Task: estimate the DFT-HSE06 result for cubic O₃V₂ (Ia3̄, No. 206).
Answer: magnetic moment per atom 0.0 μB per atom

Q: What does DFT-r2SCAN give for the (30-1) surface of Cu2In2SeS3 (C2)?
A: The surface energy γ is 0.5 J/m^2.

Task: estimate the r²SCAN+rVV10 result for tetragonal As₄Ga₂MgSn (I4̄2m, No. 121).
Answer: Wulff shape elongation 1, flatness of the equilibrium crystal shape 1.011, percentage area of the main crystallographic form in the equilibrium habit 42 %, mean specific surface energy of the Wulff polyhedron 0.81 J/m^2, E_form (5 nm NP) -0.238 eV per atom and degree of sphericity of the equilibrium crystal habit 0.94

Q: What does a hybrid's calculation of manganese's light (HSE06 ΔSCF on r²SCAN+U's structure, scaled to measurement) give for tetragonal CdMg₂S₅Zn₂ (I4̄m2, No. 119)?
A: The Mn²⁺ emission energy is 2.157 eV.

Task: estimate the r²SCAN+rVV10 result for trigonal BiIn₃Te₂ (P3̄m1, No. 164).
Answer: G 21 GPa and elastic modulus (E) 55 GPa

Task: estimate the DFT-r2SCAN result for the (101) surface of Ti5GaSb2 (I4/mcm) (remark: on (101), with the saddle 1.08 eV below the gas).
Answer: r2SCAN activation energy for H₂O dissociation from the gas phase 0.00 eV

Q: What does DFT-r2SCAN give for a (100)-oriented surface of cubic SnTa (P2₁3, No. 198)?
A: The surface energy γ is 1.4 J/m^2.

Q: What does r²SCAN+rVV10 give for orthorhombic OTi₂Zr (Cmmm, No. 65)?
A: The volumetric mass density is 5.73 g/cm³, the energy relative to competing phases is -30 meV/atom, the cohesive energy is 6.24 eV per atom and the DOS at E_F is 0.56 per eV per atom.

Q: What does DFT-r2SCAN give for a (112̄3)-oriented surface of trigonal O₉Sc₂Ti₄ (P3̄c1, No. 165)?
A: The surface energy γ is 1.4 J/m^2.

Q: What does DFT-r2SCAN give for monoclinic CuF₅Mg (C2/c, No. 15)?
A: The volumetric mass density is 3.75 g/cm³, the energy relative to competing phases is 57 meV/atom and the cohesive energy is 3.96 eV per atom.

Task: estimate the DFT-r2SCAN result for tetragonal GeNiO₆Te (P4₂nm, No. 102).
Answer: magnetic moment per atom 0.0 μB per atom

Q: What does DFT-r2SCAN give for a (001)-oriented surface of tetragonal CuOSeY (P4/nmm, No. 129) (remark: may be polar)?
A: The surface energy γ is 1.6 J/m^2.

Task: estimate the r²SCAN+rVV10 result for monoclinic GaOs₂Th₂ (C2/c, No. 15).
Answer: volumetric mass density 14.07 g/cm³, energy relative to competing phases -14 meV/atom, cohesive energy 7.02 eV per atom and DOS at E_F 0.63 per eV per atom

Q: What does r²SCAN+rVV10 give for monoclinic Bi₂Cs₂Pb (C2/m, No. 12)?
A: The magnetic moment per atom is 0.0 μB per atom.

Task: estimate the DFT-r2SCAN result for cubic Ni₂S₄Zn (Fd3̄m, No. 227).
Answer: volumetric mass density 4.48 g/cm³, energy relative to competing phases 87 meV/atom, cohesive energy 3.74 eV per atom and DOS at E_F 0.40 per eV per atom

Q: What does r²SCAN+rVV10 give for Ag8Cu8Zn8Sn7OsSe32 (I-4)?
A: The computed E_g is 0.1 eV.

Task: estimate the r²SCANh result for orthorhombic Cr₁₁Si₂₄W (F222, No. 22).
Answer: magnetic moment per atom 0.0 μB per atom

Q: What does DFT-r2SCAN give for trigonal N₂SrZn₂ (P3̄m1, No. 164)?
A: The volumetric mass density is 6.10 g/cm³, the energy relative to competing phases is -5 meV/atom and the cohesive energy is 3.29 eV per atom.

Q: What does r²SCAN+rVV10 give for orthorhombic GaSnY₂ (Amm2, No. 38)?
A: The average volume per atom is 25 Å^3/atom.

Q: What does r²SCAN+rVV10 give for LaCrO4 (P21/c)?
A: The G is 45 GPa and the elastic modulus (E) is 120 GPa.

Q: What does DFT-HSE06 give for Zn2GeS4 (I-42m)?
A: The magnetic moment per atom is 0.0 μB per atom.

Task: estimate the DFT-r2SCAN result for gahnite (Al₂O₄Zn).
Answer: average volume per atom 9 Å^3/atom
Experiment gives it a volume of 9.44 Å³/atom (diffraction).

Q: What does DFT-r2SCAN give for Pr2TeO6 (P212121)?
A: The volumetric mass density is 6.31 g/cm³ and the energy relative to competing phases is -174 meV/atom.

Task: estimate the optB86b-vdW result for rhombohedral S₂Sb₂Te (R3m, No. 160).
Answer: volumetric mass density 5.40 g/cm³ and energy relative to competing phases 25 meV/atom